Computed values

compound & space group & case & method & remark & volume per atom [Å³ per atom] & lab value \\
\hline
Ca4As2ClI & R-3m, no. 166 & - & PBEsol & - & 27.7 & - \\
YSi2 & P6/mmm, no. 191 & uniaxially strained by +2.4% along [1-100] & r²SCAN & - & 19.0 & unstrained YSi2 (P6/mmm): volume = 17.71 Å³/atom (diffraction) \\
Sn2InLiO6 & R3, no. 146 & - & r²SCAN & - & 11.7 & - \\
Y2Ni2Ga & Immm & - & PBEsol & - & 17.9 & - \\
GaSrSb & P3m1, no. 156 & - & r²SCAN & - & 29.6 & - \\
Hg4SSeTe2 & I-42m, no. 121 & uniaxially strained by -2.4% along [110] & BEEF-vdW & - & 33.7 & - \\
VPdS2 & P-6m2 & - & PET-OMat-S (machine-learned potential) & - & 16.1 & - \\
chalcopyrite ZnGeSb2 & - & (001) in-plane biaxial strain of +1.5% & revPBE0 & - & 29.3 & - \\
Al3CuAgPt & Pmm2, no. 25 & - & vdW-DF-cx & - & 17.1 & - \\
Ir2WV & Cmmm, no. 65 & - & optB86b-vdW & - & 14.4 & - \\
Zn3TeS2 & I212121, no. 24 & - & r²SCAN & - & 20.3 & - \\
FeYOSe2 & C2/m, no. 12 & - & HSE06 & doubtful: the cell isn't fully relaxed & 17.3 & - \\